{"formula": "Nb₃MoS₈", "sg": "R3m", "xc": "LDA (VWN)", "density of states within about 0.4 eV of the Fermi level [states/eV per atom]": 0.667}
{"formula": "K₄GaBr₅", "sg": "I4", "xc": "PBEsol", "remark": "without LO-TO splitting", "top optical phonon [cm⁻¹]": 127}
{"formula": "β-As₂Te₃", "case": "(0001) plane strained biaxially by -1.6%", "xc": "BEEF-vdW", "volume [Å³ per atom]": 29.6, "observed": "unstrained As2Te3 (C2/m): volume = 28.25 Å³/atom (diffraction)"}
{"formula": "CoPdAg₂In", "sg": "P3m1", "case": "(0001) plane strained biaxially by +0.8%", "xc": "PBEsol+SOC", "calculated band gap [eV]": 0.00}